Computed values

Q: What does HISS give for orthorhombic Sc4As3S in Cmmm, no. 65 (+1% biaxial strain in the (001) plane)?
A: The calculated band-gap energy is 0.00 eV.

Q: What does HSE06 give for Ti2Au3Ag in P4mm?
A: The calculated band-gap energy is 0.00 eV.

Task: estimate the LDA result for orthorhombic AuPt3 in Pmmm, no. 47.
Answer: calculated band-gap energy 0.00 eV

Q: What does HISS give for cubic copper(I) nitride (+0.75% biaxial strain in the (001) plane)?
A: The calculated band-gap energy is 1.29 eV.
Experimentally, unstrained Cu3N (anti-ReO3, Pm-3m) has an optical gap of 1.92 eV (UV-vis absorption).

Q: What does HSE06 give for cubic Ba2TiSnO6 in Fm-3m, no. 225?
A: The calculated band-gap energy is 4.58 eV.

Task: estimate the HSE06 result for monoclinic Cd2Sn2As2BiSb in C2, no. 5 (+1.2% uniaxial strain along [100]) (remark: doubtful: the gap is so narrow that the bands may be crossed or inverted).
Answer: calculated band-gap energy 0.08 eV

Task: estimate the ωB97X result for orthorhombic RbCa2Cl5 in Immm, no. 71.
Answer: calculated band-gap energy 11.12 eV

Q: What does LC-ωPBE give for zinc-blende cadmium telluride in F-43m, no. 216?
A: The calculated band-gap energy is 6.03 eV.
In experiments on CdTe (F-43m), the band gap is 1.45 eV (cubic).

Q: What does HSE06 give for rhombohedral Cd2Be5Te7 in R3m, no. 160?
A: The calculated band-gap energy is 2.07 eV.

Q: What does r²SCAN give for tetragonal MnPd5 in P4/mmm, no. 123 (remark: not the ground state)?
A: The calculated band-gap energy is 0.00 eV.

Task: estimate the DD-r2SCANH result for rhombohedral CaBi2O4 in R-3m, no. 166.
Answer: calculated band-gap energy 3.87 eV

Task: estimate the HISS+SOC result for monoclinic Tl2ThSnS4 in P2/m, no. 10.
Answer: calculated band-gap energy 1.35 eV

Q: What does RS-DDH give for rhombohedral Ca2AuO2Br in R-3m, no. 166?
A: The calculated band-gap energy is 4.74 eV.

Q: What does GW (G0W0@r2SCAN) give for SiP in R-3m?
A: The calculated band-gap energy is 1.20 eV.
Experiment gives SiP (Cmc21) a band gap of 1.71 eV.

Task: estimate the HSE06 result for tetragonal InVO4 (indium vanadate) in I4_1/a, no. 88.
Answer: calculated band-gap energy 3.22 eV

Q: What does LDA (VWN) give for hexagonal NiSn in P6_3/mmc, no. 194?
A: The calculated band-gap energy is 0.00 eV.